First-principles data

| compound | space group | case | functional | remark | volume [Å³/atom] | expt. |
|---|---|---|---|---|---|---|
| Co7RhNi2 | P3m1 | - | MACE-MPA-0 (machine-learned potential) | - | 11.4 | - |
| InGaS3 | Cmc21, #36 | - | r2SCAN+D3(BJ) | - | 22.2 | - |
| HfZrSi2O8 | P-42m, #111 | - | SevenNet-l3i5 (machine-learned potential) | - | 10.5 | - |
| ZrAl5C4 | P3m1, #156 | - | LDA | - | 12.3 | - |
| Os4FeGa5 | P4/mmm | - | PET-OMat-S (machine-learned potential) | - | 13.9 | - |
| Mo2V2C3 | R3m | - | PET-OMAD-S (machine-learned potential) | - | 10.3 | - |
| C10H10O2S2 | C2/c, #15 | (010)-plane biaxial strain: -0.75% | rVV10 | - | 10.1 | unstrained C10H10O2S2 (C2/c): volume = 10.54 Å³/atom (153 K, diffraction) |
| AlGaSSe2 | Cm | Cm order with 57% unlike pairs | PBEsol | - | 23.6 | - |
| Rh2Pd3 | R-3m, #166 | at 2 gigapascals | PET-MAD-S 1.6 (machine-learned potential) | - | 14.3 | - |
| Nb4Al | Fmmm, #69 | - | r2SCAN | - | 17.5 | - |
| HfTaSi2C4 | P3m1 | - | PET-OMat-S (machine-learned potential) | - | 12.8 | - |
| Mn3Cr5Fe3Si5 | R3m, #160 | (0001)-plane biaxial strain: -3% | r2SCAN | doubtful | 11.3 | - |